Q: What does r2SCAN+rVV10 give for trigonal Co2Pt7 in P-31m, #162?
A: The volume per atom is 14.4 Å³ per atom.

Q: What does DFT (r2SCAN) give for monoclinic MgY2Ag in P2_1/m, #11?
A: The volume per atom is 26.1 Å³ per atom.

Q: What does DFT-PBEsol give for orthorhombic YLuNi2In4 in Amm2, #38?
A: The volume per atom is 19.7 Å³ per atom.

Task: estimate the EAM (force field) result for orthorhombic AlMo5 in Cmmm, #65.
Answer: volume per atom 16.0 Å³ per atom

Task: estimate the MACE-MPA-0 (machine-learned potential) result for Fe2Si in P-62m.
Answer: volume per atom 11.3 Å³ per atom

Q: What does DFT (r2SCAN) give for MnPtCu2 in P4/mmm (at 7.5 GPa)?
A: The volume per atom is 12.7 Å³ per atom.

Q: What does DFT-PBEsol give for tetragonal lanthanum diantimonide (LaSb2) in P4/nmm, #129?
A: The volume per atom is 29.2 Å³ per atom.

Task: estimate the DFT-PBEsol result for monoclinic Cs2HfF4Cl2 in C2/m, #12.
Answer: volume per atom 24.6 Å³ per atom

Task: estimate the DFT (r2SCAN) result for trigonal CsLiHgF6 in P-31c, #163.
Answer: volume per atom 18.6 Å³ per atom

Task: estimate the PET-MAD-S 1.6 (machine-learned potential) result for Hf2Zr2CN3 in R-3m.
Answer: volume per atom 12.2 Å³ per atom

Task: estimate the DFT-PBEsol result for trigonal Ag8Pd in P-3m1, #164.
Answer: volume per atom 16.4 Å³ per atom

Task: estimate the DFT-PBEsol result for orthorhombic V3GaC in Cmcm, #63 (at 1.5 GPa).
Answer: volume per atom 11.8 Å³ per atom

Q: What does hybrid DFT (HSE06) give for cubic LiNbIrGa in F-43m, #216?
A: The volume per atom is 14.2 Å³ per atom.

Q: What does DFT-PBEsol give for ScNbCoSi2 in C2/m?
A: The volume per atom is 14.6 Å³ per atom.

In the lab, unstrained C14H8Se2 (P21/c) shows a volume of 12.07 Å³/atom (298 K, diffraction).
Q: What does HSE06+D3(BJ) give for C14H8Se2 in P21/c (+2% biaxial strain in the (100) plane)?
A: The volume per atom is 11.8 Å³ per atom.

Task: estimate the hybrid DFT (HSE06) result for tetragonal Ru2NiSn in P4/mmm, #123.
Answer: volume per atom 14.1 Å³ per atom

Task: estimate the r2SCAN+rVV10 result for monoclinic Pd2SeS3 in P2_1, #4 (-0.8% (001) biaxial strain).
Answer: volume per atom 19.8 Å³ per atom

Q: What does DFT-PBEsol give for tetragonal Ti5Pd in P4/mmm, #123?
A: The volume per atom is 16.1 Å³ per atom.

Task: estimate the TM result for hexagonal SrSi4O9 in P-6c2, #188.
Answer: volume per atom 11.9 Å³ per atom

Q: What does DFT (LDA) give for trigonal SnAs4Se7 in P-3m1, #164?
A: The volume per atom is 22.0 Å³ per atom.

Task: estimate the MEAM (force field) result for MoPd7 in I4/mmm (-1.5% biaxial strain in the (100) plane).
Answer: volume per atom 14.6 Å³ per atom

Task: estimate the HISS result for HfMnAu6 in C2/m (+2.4% uniaxial strain along [010]).
Answer: volume per atom 17.7 Å³ per atom

Q: What does SCAN+rVV10 give for trigonal HgHfN2 in P3m1, #156?
A: The volume per atom is 13.8 Å³ per atom.

Q: What does BEEF-vdW give for hexagonal Ba3Ta2O3S4 in P6_3, #173?
A: The volume per atom is 24.0 Å³ per atom.